BEEF-vdW run on tetraindium tritelluride (In4Te3) (Pnnm, no. 58) finished: lattice constant a = 13.247 angstrom, cell parameter along the b axis = 16.505 angstrom, cell parameter along the c axis = 4.538 angstrom [experiment: a = 12.756, b = 15.63, c = 4.441 Å (diffraction, on the paper's own axes)]